* IrPSe (space group P2₁3): DFT (r2SCAN) energy released on O₂ uptake 4.65 eV per molecule, relative mass taken up as O₂ in the first step 13.2 %
* AlTiSe₃ (space group Pnma): the learned potential PET-MAD, at its own relaxed structure and not DFT's MLIP-relaxed volume 24.56 Å³ per atom, formation energy ΔE_f with structures relaxed and evaluated by a machine-learned interatomic potential -1.133 eV atom⁻¹, ΔE_MLIP vs. competing phases (all phases MLIP-relaxed) 59 meV/atom
* Zr4Al3 (space group P6/mmm): DFT (r2SCAN) magnetization M 0.00 μ_B/atom
* VMoO₅ (vanadyl molybdate) (space group P4/n): DFT (r2SCAN) atomic volume 13.4 Å³ per atom [experiment: volume 13.30 Å³/atom (diffraction)]
* TiTaCN (space group R-3m): DFT (r2SCAN) ΔE_f -1.21 eV atom⁻¹
* MgZr₂Nb (space group Fm-3m): DFT (PBE) calculated electronic band gap 0.00 eV
* Au₂MnAl (space group Pmma): DFT (r2SCAN) maximum on-site magnetic moment 4.18 μ_B, spontaneous magnetization 0.00 T, absolute spin polarisation at the Fermi level 0.0 %, ferromagnetic stabilization energy relative to the lowest competing magnetic order -11 meV per magnetic atom [experiment: Au2MnAl (Fm-3m): saturation magnetisation 0.406 T (0 K)]
* Fe3S4 (space group I-42m): DFT (r2SCAN) maximum on-site magnetic moment 3.43 μ_B [experiment: Fe3S4 (Fd-3m): ordered moment 3 μB (for Fe, 10 K, neutron powder diffraction)]